compound	space group	system	functional	remark	result	expt.
orthorhombic TiMo2	Fmmm	+1% [010] uniaxial strain	GGA-PBE	-	electronic DOS in a window of about ±0.2 eV centered on the Fermi energy 1.063 states/eV per atom; avg. Fermi velocity v_F 4.485 10⁵ m/s; energy difference ΔE with respect to the unstrained lattice 0.833 meV atom⁻¹; longitudinal stress in uniaxial tension (+) or compression (−) 2.051 GPa	-
wurtzite gallium arsenide	P63mc	-	GGA-PBE	without LO-TO splitting	maximum zone-center phonon frequency (no LO-TO splitting) 247 cm⁻¹	GaAs (P63mc): highest zone-centre phonon 267 cm⁻¹ (nanostructure, Raman scattering at room temperature)